Ti2HfCN2 (I4/mmm) by SCAN -> density of states N(E) averaged over approximately E_F ± 0.4 eV 0.359 states/eV per atom
6R-CaSi2 (R-3m), (11-20) surface, 5.8 Å film by DFT (r2SCAN) (remark: doubtful: it includes the strain energy of another functional's geometry) -> surface energy γ 0.88 J/m2
Hf4ZrC2N3 (Imm2) by PET-OMat-S (machine-learned potential) -> bulk modulus B 241 GPa
Nb, thin (110)-oriented layer, approximately 12 Å thick, with Ag on the outermost Nb sites by DFT (PBE) -> mean nearest-neighbour (NN) spacing 2.837 Å, thickness between the outermost atoms 9.307 Å, distance from a substituent to the closest unsubstituted atom of the slab 2.888 Å
ordered In0.25Ga0.5Al0.25P (010) (Cm), 5.9 Å thick by DFT (PBE) -> electron affinity χ 4.85 eV
ordered SrHf0.5Ti0.5O3 (100) (I4/m), 8.5 Å thick by DFT (PBE) -> mean nearest-neighbour (NN) spacing 2.053 Å, height difference between the highest and lowest nuclei in the film 7.698 Å, shortest interatomic distance d_min 1.766 Å
CdHg2S3 (P3m1) by Stillinger-Weber (force field) -> average volume per atom 25.0 Å^3/atom
Re3Co (P63/mmc) by r2SCAN+rVV10 -> average volume per atom 13.4 Å^3/atom
GeP (C2/m), 2D slab, 2 monolayers by MACE-MPA-0+D3(BJ) (machine-learned potential) -> cleaving energy 0.58 J/m2
LaSi2TaO8 (I-4m2) by DFT (PBE) (remark: doubtful) -> electron effective mass 2.22 m0
ThCr2Si2-type BaPd2As2 by DFT (PBEsol) -> density of states N(E) averaged over approximately E_F ± 0.4 eV 0.505 states/eV per atom
GeAsSe, substitutional Al on the Ge site (Al_Ge) (site 2 of 2) in a sheet, on 1 of 8 sublattice sites by DFT (PBEsol) -> vacuum work function 5.61 eV
hcp Ag (P63/mmc), (0001) surface, 21.1 Å film by DFT (PBE) (remark: doubtful: it includes the strain energy of another functional's geometry) -> surface energy γ 0.72 J/m2; vs lab value: Ag (Fm-3m): mean surface energy 1.14 J/m² (crystal-vapour)
YPtBi (F-43m) by DFT (LDA) -> lattice constant a 6.603 Å; vs lab value: a = 6.65 Å (half-Heusler, powder X-ray diffraction)
zinc-blende AlAs by revPBE+D3(BJ) -> calculated E_g 1.48 eV; vs lab value: band gap 2.16 eV (approximate)
V2NbTe6 (C2/m), neutral V vacancy, 27-atom cell by DFT (PBEsol) -> density of states N(E) averaged over approximately E_F ± 0.4 eV 0.658 states/eV per atom